Calculated properties

Pd4Cu5 (I4/mmm), (110) surface, 22.6 Å film by r²SCAN => density of states within about 0.2 eV of the Fermi level 0.484 states/eV per atom
ordered Sn<sub>0.25</sub>Ge<sub>0.75</sub> (R-3, no. 148), (11-20)-oriented surface, 15.5 Å thick film by r²SCAN => surface energy 0.76 J/m2
Na<sub>2</sub>Pb<sub>2</sub>S<sub>3</sub> (P-1, no. 2), In dopant on a Pb site (In<sub>Pb</sub>), on 1 of 10 sublattice sites by HSE => calculated widest gap near the Fermi level 1.471 eV, calculated gap between filled and empty levels 0.000 eV
BaSr3Ni2H8 (Amm2) by vdW-DF3-opt2 (remark: doubtful) => hole mass (harmonic mean over directions) 0.686 m_e
Ag6InGa8 (R-3), neutral In-on-Ga antisite (10-fold site), 30-atom cell, from the pure elements by HSE (remark: doubtful: it includes the strain energy of another functional's geometry) => formation energy 0.25 eV
ZnN6 (#1), B substitutional on Zn, 1 in 4 by r²SCAN => net spin moment of the cell 1 μB, largest spin moment on one atom 0.276 μB
delta′-NbN (P63/mmc), F substituting for N, 25% F by rMGGAC => density of states within about 0.4 eV of the Fermi level 0.512 states/eV per atom
In<sub>8</sub>Sn<sub>3</sub> (C2/m, no. 12), (100)-oriented surface, 10.2 Å thick film by HSE12 => calculated band gap 0.00 eV
U2Pd2Sn (P4/mbm), (100) surface, 7.4 Å film by r²SCAN => work function 3.23 eV
W<sub>2</sub>Mo<sub>5</sub> (I4/mmm, no. 139), (001)-oriented surface, 11.0 Å thick film by r2SCAN+SOC => surface energy 3.52 J/m2
CaYSeS (R3m, no. 160) by optB88-vdW => density of states within about 0.4 eV of the Fermi level 0.365 states/eV per atom
ordered In<sub>0.6</sub>Al<sub>0.4</sub>P<sub>0.6</sub>Sb<sub>0.4</sub> (Cm, no. 8), (010)-oriented surface, 4.2 Å thick film by HSE => calculated band gap 2.34 eV
Ca2Mn2P2N (C2/m), (010) surface, 3.7 Å film by GGA-PBEsol => surface energy 1.63 J/m2
HfTi<sub>2</sub>Se<sub>6</sub> (P-31m, no. 162), 2D sheet, N = 2 layers by HSEsol => calculated smallest direct gap 0.920 eV
Ga<sub>6</sub>AlP<sub>3</sub>As<sub>4</sub> (Cm, no. 8), Cd dopant on a Ga site (Cd<sub>Ga</sub>) (site 3 of 6), on 1 of 18 sublattice sites by HSE => calculated gap between filled and empty levels 0.000 eV
SrAu<sub>2</sub>Zn<sub>2</sub> (P4/nmm, no. 129), (100)-oriented surface, 9.0 Å thick film by PET-OMat-S (machine-learned potential) => surface energy 0.61 J/m2
monoclinic Lu2O3 (C2/m) by HSE => volume 13.0 Å³/atom; vs lab value: Lu2O3 (I213): volume = 14.02 Å³/atom (diffraction)
Pd<sub>3</sub>Zn<sub>2</sub>O<sub>8</sub> (C2/m, no. 12), (110)-oriented surface, 10.0 Å thick film by HSE => mean distance to the nearest neighbour 1.940 Å, distance between the film's outermost nuclei 9.267 Å, shortest distance between two atoms 1.861 Å
ordered Sc<sub>3</sub>Pt<sub>2</sub>Al<sub>0.5</sub>Ga<sub>0.5</sub> (C2/m, no. 12) by r²SCAN => density 8.407 g/cm³, mean distance to the nearest neighbour 2.715 Å, lattice constant a 5.630 Å, lattice constant b 14.59 Å, lattice constant c 5.630 Å, β of the conventional cell 101.7 °
Cs4RuO4 (I4/m), (100) surface, 12.8 Å film by HSE (remark: not the ground state) => calculated band gap 1.46 eV
LiIn<sub>2</sub>Se<sub>3</sub>I (P1, no. 1) by PBEsol+D3(BJ) => calculated band gap 1.21 eV
Hf<sub>5</sub>Fe<sub>4</sub>Al (P4/mmm, no. 123), (101)-oriented surface, 12.2 Å thick film by r²SCAN => density of states within about 0.2 eV of the Fermi level 0.581 states/eV per atom, largest spin moment on one atom 2.974 μB
InCrO3 (Pnma), (100) surface, 10.7 Å film by vdW-DF2 (remark: not the ground state) => electron affinity 5.12 eV
HfIrCoGa (F-43m, no. 216) by GGA-PBEsol => net magnetic moment 0.25 μB/atom
γ-MoC (P-6m2, no. 187), Al dopant on a Mo site (Al<sub>Mo</sub>), on 1 of 18 sublattice sites by SOGGA => substitution energy 2.97 eV
Ag<sub>3</sub>Cu<sub>2</sub>Al<sub>3</sub> (P3m1, no. 156), neutral Cu-site vacancy (V<sub>Cu</sub>) (next to 3 Al and 9 Cu), calculated in a cell of 32 atoms by GGA-PBEsol => density of states within about 0.4 eV of the Fermi level 0.304 states/eV per atom
Sr<sub>4</sub>PbS<sub>5</sub> (I4/mmm, no. 139), (100)-oriented surface, 4.2 Å thick film by r2SCAN+rVV10 => calculated band gap 2.60 eV
Zr<sub>3</sub>Ti<sub>3</sub>CoSeS (P-6, no. 174) by r²SCAN => bulk modulus 144 GPa
Ba<sub>6</sub>O<sub>5</sub>F (C2/m, no. 12), (010)-oriented surface, 11.6 Å thick film by HSE => calculated band gap 0.00 eV
ordered Hf<sub>0.5</sub>Zr<sub>0.25</sub>Ti<sub>0.25</sub>Si<sub>2</sub> (C222, no. 21) by r²SCAN => density of states within about 0.4 eV of the Fermi level 0.317 states/eV per atom
LaAgCu (C2/m), (001) surface, 11.5 Å film by r²SCAN => work function 3.68 eV
Na3GaI4 (I4/mmm), (100) surface, 16.0 Å film by GGA-PBEsol => ionization energy 4.72 eV